Q: What does HISS give for Au6In (C2/m, monoclinic)?
A: The mean atomic volume is 18 A^3/atom.

Q: What does r2SCAN give for Sc2ZnHfO6 (R3, rhombohedral)?
A: The hole effective mass (harmonic mean over directions) is 2.042 m0.

Task: estimate the PBEsol result for VCu2 (Cmcm).
Answer: formation energy per atom 0.2 eV/atom

Task: estimate the PET-MAD-S 1.6+D3(BJ) (machine-learned potential) result for Cs2SrCdCl6 (Fm-3m).
Answer: mean atomic volume 32 A^3/atom

Q: What does MACE-MPA-0 (machine-learned potential) give for Sn2Zn3Te5 (I-4m2, tetragonal)?
A: The mean atomic volume is 36 A^3/atom.

Task: estimate the SevenNet-0+D3(BJ) (machine-learned potential) result for GaSeF (P2_1/m, monoclinic).
Answer: bulk elastic modulus 18 GPa

Q: What does r2SCAN+SOC give for CaNi2As2 (P-3m1, trigonal)?
A: The mean atomic volume is 18 A^3/atom.

Task: estimate the LAK result for AgAsSe2 (R3m, rhombohedral).
Answer: mean atomic volume 23 A^3/atom
When AgAsSe2 (R-3m) is measured, the volume is 22.54 Å³/atom (diffraction).